Computed values

We ran LAK on ZrSiGe2 in P3m1 (remark: doubtful: it includes the strain energy of another functional's geometry) and found that its ΔHf is 0.2 eV/atom.

We ran r2SCAN on TaNb2Ru9 in Cmmm, No. 65 (+0.8% (100) biaxial strain) and found that its longest Nb bond length in the first coordination shell is 2.763 angstrom and its lattice strain perpendicular to the (100) planes is -0.565 %.

We ran LAK on Au2AgSn in P-6m2, No. 187 (+2% (0001) biaxial strain) and found that its DOS near EF (about ±0.2 eV) is 0.438 states/eV per atom.

When a 2D sheet of SnHfS2Se2 is calculated with r2SCAN (remark: doubtful), the workfunction is 6.1 eV.

When Mo3ReS6Se2 in P3m1, No. 156 is calculated with r2SCAN, the maximum site-projected spin moment is 0.760 Bohr magnetons.

When Ge3Si5 in Amm2, No. 38 (+1% (100) biaxial strain) is calculated with GFN1-xTB (tight binding), the strain energy is 2.157 meV atom⁻¹ and the mean in-plane stress σ∥ (positive = tensile) is 1.495 GPa.

When 2H-SnS2 in P-3m1, No. 164 (+2% (0001) biaxial strain) is calculated with PBE+D3(BJ) (remark: doubtful), the average ε∞ is 8.468. Experimentally, unstrained SnS2 (P-3m1) has an electronic permittivity of 7.6 (in the basal plane).

We ran LDA on TaWS3Se in P3m1, No. 156 (+1% (0001) biaxial strain) and found that its DOS near EF (about ±0.2 eV) is 0.415 states/eV per atom.

We ran PET-OMat-S (machine-learned potential) on In3AlP3Sb in Amm2, No. 38 and found that its wavenumber of the lowest-lying optical phonon at the Brillouin zone centre (negative if imaginary) is -41.35 cm-1.

When AlInGa2O6 in R3, No. 146 is calculated with MACE-MPA-0 (machine-learned potential), the mean atomic volume is 10 Å^3/atom.

When TaVO5 in P2_1/m, No. 11 is calculated with HSE06, the theoretical electronic band gap is 3.0 eV.

We ran PBEsol on Ca2TiMnO6 in P4/mmm, No. 123 (remark: not the ground state) and found that its maximum site-projected spin moment is 2.251 Bohr magnetons.

When TaNbCN in P-6m2, No. 187 (+1% (0001) biaxial strain) is calculated with PBEsol, the unit-cell edge length a is 3.007 angstrom, the cell length c is 11.37 angstrom, the D_calc is 11.18 g/cm³, the mean nearest-neighbour distance is 2.223 angstrom, the shortest center-to-vertex distance in the Nb coordination polyhedron is 2.223 angstrom and the longest Nb bond length in the first coordination shell is 2.270 angstrom.

When a 2D sheet of SnGeRhVS6 is calculated with optB86b-vdW (remark: doubtful), the ionization energy is 4.5 eV.

When SrFeRu2O6 in Fm-3m is calculated with PET-OMat-S (machine-learned potential), the mean atomic volume is 12 Å^3/atom.

We ran SevenNet-0 (machine-learned potential) on Ba2TiTaO6 in P4/mmm (+3.38% shear strain between [100] and [001]) and found that its strain energy is 4.167 meV atom⁻¹ and its shear stress σs is 2.864 GPa.

We ran PET-OMAD-S (machine-learned potential) on Li2CdZnP2 in R3m (-1% biaxial strain in the (0001) plane) and found that its strain energy is 1.540 meV atom⁻¹ and its mean in-plane stress σ∥ (positive = tensile) is -1.500 GPa.

When cadmoindite (CdIn2S4) is calculated with PBE (remark: doubtful: it includes the strain energy of another functional's geometry), the ΔHf is -0.6 eV/atom.

We ran rev-vdW-DF2 on Ge5SnN8 in I-4 and found that its ΔHf is 0.0 eV/atom.

We ran MACE-MPA-0 (machine-learned potential) on a sheet of ScSbSTe2 and found that its wavenumber of the lowest-lying optical phonon at the Brillouin zone centre (negative if imaginary) is 60.49 cm-1.

We ran LDA on TiSi in Cmmm, No. 65 (+1.5% strain along [001], no Poisson relaxation) and found that its DOS near EF (about ±0.2 eV) is 0.555 states/eV per atom, its strain energy is 2.008 meV atom⁻¹ and its σ (uniaxial, tension positive) is 4.015 GPa.

We ran SevenNet-l3i5+D3(BJ) (machine-learned potential) on Cu2In2Se3S in C2 (-0.8% uniaxial strain along [010]) and found that its mean atomic volume is 23 Å^3/atom.

When a 2D sheet of BiSb5Te9 is calculated with PBE, the theoretical lowest direct bandgap is 0.902 eV.

We ran PBE on HgZn2O3 in Cm and found that its mean atomic volume is 14 Å^3/atom.